1. AlCHfTa (space group P-3m1, No. 164): PET-OMat-S (machine-learned potential) (remark: without LO-TO splitting) highest phonon wavenumber at q = 0 (without LO–TO splitting) 640 cm⁻¹
2. NaCl-type LaTe, -0.75% biaxial strain in the (110) plane: WC mean atomic volume 33 A^3/atom [measured: unstrained LaTe (Fm-3m): volume = 33.11 Å³/atom (diffraction)]
3. Mg3O4Zn (space group Cmmm, No. 65), +1.2% biaxial strain in the (001) plane: DFT-PBEsol d_max from Mg to its first coordination shell 2.138 Å, (001) out-of-plane strain -0.616 %
4. NbTaW2 (space group F-43m, No. 216), at 12 GPa: DFT-PBE (remark: without LO-TO splitting) highest phonon wavenumber at q = 0 (without LO–TO splitting) 248 cm⁻¹
5. Rb2SnBrClI4 (space group I4mm): DFT-PBE (remark: doubtful) hole effective mass m_h* harmonically averaged over directions 0.945 m_e
6. AlAsO3 (space group R3m, No. 160), at 1.5 GPa: PW91 calculated direct band gap 4.472 eV
7. AgGaS2 (space group R3m, No. 160): DFT-PBEsol density 5.406 g/cc, mean NN distance 2.415 Å, a 3.554 Å, unit-cell edge length c 20.36 Å, shortest Ag nearest-neighbor distance 2.373 Å [measured: AgGaS2 (chalcopyrite, I-42d): density = 4.72 g/cm³ (X-ray)]
8. BaCa2F6 (space group P-3m1, No. 164), P3m1 order with 33% unlike pairs: DFT-PBEsol formation energy per atom -3.9 eV/atom
9. CHf2N (space group R-3m, No. 166), +0.5% uniaxial strain along [100]: DFT-PBE mean atomic volume 12 A^3/atom
10. Cr2MoO12Pb4W (space group I4/mmm, No. 139): HSEsol (remark: not the ground state; doubtful) calculated energy band gap 0.0 eV
11. Al2CO (space group P-6m2, No. 187), at 6 GPa: DFT (r2SCAN) (remark: without LO-TO splitting) highest phonon wavenumber at q = 0 (without LO–TO splitting) 809 cm⁻¹
12. LaN4Y3 (space group Cmmm, No. 65), +2% biaxial strain in the (001) plane: PET-OMAD-S (machine-learned potential) mean atomic volume 16 A^3/atom
13. Mn5Pt2Re (space group P4/mmm, No. 123), +1.5% biaxial strain in the (001) plane: DFT-PBE calculated energy band gap 0.0 eV
14. 2H-MoTe2 (space group P63/mmc): rev-vdW-DF2 calculated direct band gap 1.024 eV [measured: smallest direct gap = 1.03 eV (room-temperature photoluminescence)]
15. CoFeNi2 (space group F-43m, No. 216): DFT-PBEsol electronic density of states near the Fermi level (within about 0.2 eV) 1.094 states/eV per atom, Fermi-surface average of v_F 2.284 10⁵ m/s, spin polarization ratio near the Fermi energy -65.67 %, maximum local spin moment 2.632 μB
16. Ge3Si2Sn (space group I-4m2, No. 119): DFT-PBEsol mean atomic volume 23 A^3/atom
17. Ba2O6PbW (space group I4/m, No. 87): RPBE (remark: doubtful: it includes the strain energy of another functional's geometry) formation energy per atom -2.3 eV/atom
18. MgSiO3 (space group C2/m): optB88-vdW electron band mass 0.43 m_e
19. LuO8ScTa2 (space group P2, No. 3): DFT-PBEsol mean atomic volume 12 A^3/atom
20. Si2CGe (space group P-4m2): DFT (r2SCAN) a 3.484 Å, unit-cell edge length c 9.938 Å, density 3.878 g/cc, mean NN distance 2.108 Å, shortest bond length from Ge to its first coordination sphere 2.289 Å, d_max from Ge to its first coordination shell 2.303 Å
21. SnGeS2 (space group Pmn21): rev-vdW-DF2 mean atomic volume 23 A^3/atom
22. LuGa2AlO6 (space group R3): DFT (r2SCAN) calculated energy band gap 4.1 eV
23. MgSn3Zn2O6 (space group P3m1): DFT (r2SCAN) electron band mass 0.61 m_e
24. Cd5Se6Zn (space group R3, No. 146): TPSS mean atomic volume 28 A^3/atom